* NaBiHf2O6 (Pmn21): GW (G₀W₀@r2SCAN) theoretical band gap 4.9 eV
* rutile GeO2 (P42/mnm): DD-r2SCANH with spin-orbit coupling theoretical band gap 5.1 eV [measured: band gap 4.68 eV (rutile, 10 K, optical absorption)]
* wolframite-type indium niobate: DFT-r2SCAN theoretical band gap 3.8 eV
* K2B12H12 (Fm-3): DFT-r2SCAN theoretical band gap 6.1 eV
* Bi₂LaO₄Cl (No. 123): DD-r2SCANH with spin-orbit coupling theoretical band gap 2.6 eV [measured: Bi2LaO4Cl (P21/c): band gap 2.79 eV (powder, optical absorption edge)]
* rubidium trimolybdate (Rb₂Mo₃O₁₀) (No. 15): DFT-HSE06 theoretical band gap 4.9 eV
* Mn5Ga6 (C2/m): DFT-r2SCAN theoretical band gap 0.0 eV
* Bi₂Ge₂Se₅ (No. 164): HSE06+D3 theoretical band gap 0.6 eV
* CuY₃O (No. 63): DFT-r2SCAN theoretical band gap 0.0 eV
* layered perovskite TiLaNaO₄: DFT-HSE06 theoretical band gap 4.2 eV
* CdCsAs (No. 129): DFT-HSE06 theoretical band gap 0.8 eV
* FeSbS (No. 14): r2SCAN+rVV10 theoretical band gap 0.9 eV
* aluminium oxide (Al₂O₃) (No. 9): DFT-HSE06 theoretical band gap 5.7 eV [measured: Al2O3 (α (sapphire), R-3c): band gap 8.8 eV]
* Bi₂Ag₃K₃ (No. 166): DFT-HSE06 theoretical band gap 1.5 eV
* Cd5TeS4 (I-4m2): HSE06+D3 theoretical band gap 1.4 eV [measured: CdS0.8Te0.2 (alloy, wurtzite, P63mc): optical gap 2.0 eV (film, direct allowed transition, optical transmission)]
* GaFe₅ (No. 65): DFT-r2SCAN theoretical band gap 0.0 eV
* SiBrCl₂ (No. 12): rev-vdW-DF2 theoretical band gap 4.3 eV
* ZnCo₂Zr₂ (No. 127): DFT-r2SCAN theoretical band gap 0.0 eV
* SnTiO₄ (No. 113): DFT-r2SCAN theoretical band gap 2.2 eV
* VZrLiO₄ (No. 74): r2SCAN+U+rVV10 theoretical band gap 1.2 eV
* InSiAs (No. 44): DFT-HSE06 theoretical band gap 1.2 eV
* Al₂YN₃ (No. 36): DFT-r2SCAN theoretical band gap 2.6 eV
* HfSiO4 (I41/amd): DD-r2SCANH with spin-orbit coupling theoretical band gap 8.6 eV [measured: HfSiO4 (amorphous): band gap 6.0 eV]
* Y(NO3)3 (P21/c): GW (G₀W₀@HSE06) theoretical band gap 7.9 eV
* anti-Ruddlesden–Popper Bi₂Ca₄O: HSE06 with spin-orbit coupling theoretical band gap 0.9 eV
* Sn4S5 (C2/m): DFT-HSE06 theoretical band gap 1.1 eV
* MgKP (No. 194): DFT-HSE06 theoretical band gap 1.8 eV
* Hf2ZrGeO8 (I-42m): DFT-HSE06 theoretical band gap 6.0 eV
* Y2Al (Pnma), no spin: DFT-r2SCAN theoretical band gap 0.0 eV
* potassium difluorophosphate (KPO₂F₂) (No. 62): DFT-HSE06 theoretical band gap 7.4 eV
* Al₄La (No. 139): DFT-r2SCAN theoretical band gap 0.0 eV
* SrAg3F6 (Cmmm): HSEsol theoretical band gap 2.0 eV